When Ti4SiC2S (space group #187) is calculated with PBEsol, the compression modulus is 184 GPa. When AgYSr2Te4 (space group #10) is calculated with PBEsol, the compression modulus is 45 GPa. When NiAu3 (space group P4/mmm) (-4.5% biaxial strain in the (001) plane) is calculated with r2SCAN, the (001) out-of-plane strain is 8.555 %. We ran LDA on SnInNi (space group #46) and found that its DOS near EF (about ±0.4 eV) is 0.414 states/eV per atom. When A15 Nb3Si (space group Pm-3n) is calculated with r2SCAN, the length of lattice vector a is 5.098 Å, the density ρ is 7.689 g cm⁻³, the average distance from each atom to its closest neighbor is 2.624 Å, the shortest Si–neighbor distance in the first coordination shell is 2.850 Å and the maximum distance from Si to its first-shell neighbors is 2.850 Å. Experiment gives it a = 5.091 Å (X-ray diffraction). Experiment gives Nb3Si (hexagonal) a density of 7.8 g/cm³. When ZrSrTeO6 (space group #149) is calculated with OFR2, the volume per atom is 14.8 Å^3/atom. When TaNb6VSe4 (space group I4mm) is calculated with SCAN+rVV10, the enthalpy of formation is -0.56 eV atom⁻¹. When SnCoNb half-Heusler is calculated with r2SCAN, the density ρ is 8.620 g cm⁻³, the average distance from each atom to its closest neighbor is 2.568 Å, the length of lattice vector a is 5.929 Å and the ⟨d⟩ from the Nb site to its 4 NNs is 2.568 Å. Experimentally, it has a density of 8.54 g/cm³ (MgAgAs type, X-ray density) and a = 5.95 Å (half-Heusler, ceramic). When In4GeSb2Te (space group #121) is calculated with PBEsol, the enthalpy of formation is -0.09 eV atom⁻¹. When AgKSe (space group #129) (applied [001]–[110] shear of +3.6%) is calculated with PET-OMAD-S (machine-learned potential), the wavenumber of the lowest-lying optical phonon at the Brillouin zone centre (negative if imaginary) is 46.29 1/cm. We ran PBEsol on Al8PAs5Sb2 (space group #160) and found that its CBM effective mass is 0.34 m0. When YRuSi (space group P4/nmm) is calculated with PET-OMat-S (machine-learned potential), the wavenumber of the lowest-lying optical phonon at the Brillouin zone centre (negative if imaginary) is 119.1 1/cm. When AuAg2Zr (space group #139) is calculated with PBEsol, the compression modulus is 143 GPa. When SnSb2O6 (space group #15) is calculated with HSE06, the theoretical electronic band gap is 0.60 eV. We ran r2SCAN+D3(BJ) on Zn3CdSe4 (space group #156) and found that its volume per atom is 23.8 Å^3/atom. We ran r2SCAN on Pt8Pd2ZnHg (space group I4/mmm) and found that its DOS near EF (about ±0.4 eV) is 1.086 states/eV per atom.